DFT results

- VMoP2 in Imm2: PET-MAD-S 1.6 (machine-learned potential) G$_{Hill}$ 109.6 GPa, isotropic Young's modulus in the Voigt–Reuss–Hill (VRH) scheme 274.2 GPa, isotropic Poisson ratio (VRH) 0.251, polycrystalline longitudinal sound velocity 7.251 km/s, polycrystalline transverse sound velocity 4.180 km/s, Debye temperature from elastic constants 575.8 K
- antiperovskite MgCo$_{3}$C: DFT-LDA atomic volume 10.1 Å³/atom
- B1 CdS, (110) plane strained biaxially by -1%: HISS theoretical E$_{g}$^dir 3.485 eV, energy difference ΔE with respect to the unstrained lattice 1.889 meV atom⁻¹, mean biaxial stress (tension positive) -1.522 GPa; vs experiment: unstrained CdS (P63mc): band gap = 2.42 eV
- Ga$_{3}$InN$_{2}$As$_{2}$ in R3m: PET-MAD-S 1.6 (machine-learned potential) min. optical phonon freq. at Γ (imag. as negative) 41.16 1/cm
- Ag$_{2}$Rh$_{3}$Sb in P$\bar{3}$m1: HSE06 hybrid DFT (remark: without LO-TO splitting) maximum zone-center phonon frequency (no LO-TO splitting) 217 1/cm
- PdNiCo$_{2}$Zr$_{8}$ in P422: AM05 atomic volume 18.1 Å³/atom
- SrRa$_{3}$Se$_{4}$ in Cmmm: mBJ (remark: doubtful) hole conductivity effective mass (directional harmonic mean) 0.636 m_e
- VMg$_{2}$As$_{3}$ in Cmc2$_{1}$: r2SCAN meta-GGA atomic volume 25.0 Å³/atom
- In$_{2}$Se in R$\bar{3}$m: PET-MAD-S 1.6 (machine-learned potential) (remark: without LO-TO splitting) maximum zone-center phonon frequency (no LO-TO splitting) 144 1/cm
- Pt$_{3}$Cs$_{2}$Te$_{4}$ in Fmmm: DFT (PBEsol) atomic volume 32.9 Å³/atom
- Al$_{5}$PSb$_{4}$ in I$\bar{4}$: r2SCAN meta-GGA min. optical phonon freq. at Γ (imag. as negative) 88.97 1/cm, κ$_{l}$,avg (300 K) 32.66 W/mK, κ$_{ph}$(300 K) perpendicular to the c axis 32.77 W/mK, phonon thermal conductivity along the c-axis at 300 K 32.44 W/mK, lattice thermal conductivity (κ$_{xx}$ + κ$_{yy}$ + κ$_{zz}$)/3 at 300 K with one isotope per element 33.39 W/mK
- TaLaN$_{2}$O in Pmc2$_{1}$: MACE-MPA-0 (machine-learned potential) (remark: without LO-TO splitting) maximum zone-center phonon frequency (no LO-TO splitting) 879 1/cm
- bismuthinite (Bi2S3) in Pnma, -1.6% uniaxial strain along [001]: rVV10 (remark: without LO-TO splitting) maximum zone-center phonon frequency (no LO-TO splitting) 279 1/cm
- AlPd$_{2}$Y$_{3}$ in P4/mmm: HSE06 hybrid DFT average DOS within approximately ±0.2 eV of the Fermi level 0.466 states/eV per atom
- Ga$_{2}$SiO$_{5}$ in Pnnm: r2SCAN meta-GGA (remark: doubtful) hole conductivity effective mass (directional harmonic mean) 4.598 m_e
- AlNiRuTa in P4mm: AM05 average DOS within approximately ±0.2 eV of the Fermi level 0.832 states/eV per atom, average v$_{F}$ 3.427 10⁵ m/s
- LuLiSiCO$_{6}$ in R3: SevenNet-0 (machine-learned potential) atomic volume 12.2 Å³/atom
- AuTiZr$_{2}$ in P4/mmm, (100) plane strained biaxially by -1.6%: r2SCAN meta-GGA (remark: without LO-TO splitting) maximum zone-center phonon frequency (no LO-TO splitting) 249 1/cm
- GaSbSSe$_{3}$ in P1: r2SCAN meta-GGA heat of formation -0.34 eV/atom
- 1T-PtS2 in P-3m1, -3% biaxial strain in the (10-10) plane: rVV10 min. optical phonon freq. at Γ (imag. as negative) 273.9 1/cm
- RuAl7 in P4/mmm: r2SCAN-L atomic volume 14.9 Å³/atom
- CuSc$_{3}$O$_{6}$ in P$\bar{1}$: DFT (PBEsol) bulk elastic modulus 182 GPa
- ZnPt$_{3}$ in I4/mmm: OFR2 atomic volume 14.7 Å³/atom; vs experiment: ZnPt3 (Pm-3m): volume = 14.75 Å³/atom (diffraction)
- Al$_{5}$In$_{2}$P$_{4}$As$_{3}$ in R3m: HSE06 hybrid DFT m$_{e}$* 0.33 m_e